Simulation summary

F6PtTl (space group C2/m) by DFT (r2SCAN) -> calculated E_gap 0.0 eV
orthorhombic LaGaO3 (space group Pnma), +4.5% shear strain between [001] and [010] by DFT (r2SCAN) -> calculated E_gap 4.3 eV; vs experimental value: unstrained LaGaO3 (Pnma): band gap = 4.4 eV
wurtzite CSi, -4.5% uniaxial deformation along [0001] by DD-RSH-CAM -> calculated E_gap 3.4 eV; vs experimental value: unstrained CSi (2H, P63mc): band gap = 3.2 eV
AlCuNi2 (space group I4/mmm), under biaxial strain of -1% in the (001) plane by mBEEF -> calculated E_gap 0.0 eV
F6WZn (space group P312) by r2SCAN+rVV10 (remark: doubtful: a missing or small moment may come from starting with too little spin, or none) -> calculated E_gap 0.0 eV
Zn7S3Te4 (space group Imm2) by r2SCAN+SOC -> calculated E_gap 1.0 eV
antiperovskite HNa3Te by DFT (r2SCAN) -> calculated E_gap 3.4 eV
Mg2Sc2Au3Zn (space group P-4m2) by DFT-LDA -> calculated E_gap 0.0 eV
LaLuO6Y2 (space group P3m1) by hybrid DFT (HSE06) -> calculated E_gap 5.6 eV
BaPb3S4 (space group Cmmm), +0.8% uniaxial deformation along [010] by DSH -> calculated E_gap 1.5 eV
F6HfHg (space group R-3) by DD-RSH-CAM -> calculated E_gap 10.0 eV
YAg2GaS4 (space group I-4) by DFT (r2SCAN) -> calculated E_gap 2.1 eV
AsO4Sb (space group I41md) by DFT (PBEsol) (remark: doubtful) -> calculated E_gap 0.8 eV
Ag2Cl4Zn (space group I-4) by hybrid DFT (HSE06) -> calculated E_gap 3.8 eV
Al3In3NP5 (space group P3m1), +1.5% uniaxial deformation along [1-100] by DFT-LDA -> calculated E_gap 0.0 eV
P2Sn2Te5 (space group P-3m1) by sX-LDA (remark: doubtful: the gap is so narrow that the bands may be crossed or inverted) -> calculated E_gap 0.1 eV
Al7PSb6 (space group I-4m2) by hybrid DFT (HSE06) -> calculated E_gap 1.5 eV
AlAs2In3Sb2 (space group Cmm2) by hybrid DFT (HSE06) -> calculated E_gap 0.5 eV
MoW3 (space group Ama2) by HISS+SOC -> calculated E_gap 0.0 eV
GaAl3P3As (space group R3m) by B3PW91 -> calculated E_gap 2.6 eV
Ba2CdF6 (space group P-3m1), keeping the Ba2MgF6 lattice by WC -> calculated E_gap 5.3 eV
BeCd2STe2 (space group P63mc), keeping the BeZn2STe2 lattice by r2SCAN0 -> calculated E_gap 2.4 eV
YAlI4 (space group C2/m) by r2SCAN+SOC -> calculated E_gap 0.6 eV
Tl3SO4F (space group P-43m) by DSH -> calculated E_gap 4.7 eV
AsAu2Cs4Sb (space group Amm2) by DFT (PBEsol) -> calculated E_gap 0.9 eV
wakefieldite (O4VY), under biaxial strain of -4.5% in the (001) plane by GLLB-SC -> calculated E_gap 4.9 eV; vs experimental value: unstrained O4VY (I41/amd): band gap = 3.5 eV (host of activated phosphor)
Ga4SSe3 (space group P63mc), under biaxial strain of +2.4% in the (0001) plane by HSE06+D3(BJ) -> calculated E_gap 1.4 eV
Sn2PbGeSe2Te2 (space group Pm) by r2SCAN+rVV10 -> calculated E_gap 0.4 eV
HLiS (space group Ama2) by PBE0 -> calculated E_gap 5.4 eV
AgBiCl6Cs2 double perovskite (space group Fm-3m) by GW (G0W0@HSE06) -> calculated E_gap 3.9 eV; vs experimental value: band gap = 2.77 eV (cubic double perovskite, powder, optical absorption)
K3Na3O2S (space group Cm) by mTASK -> calculated E_gap 4.7 eV
AlB8Hf2Ta (space group P6/mmm), keeping the TaNb2AlB8 lattice by hybrid DFT (HSE06) -> calculated E_gap 0.0 eV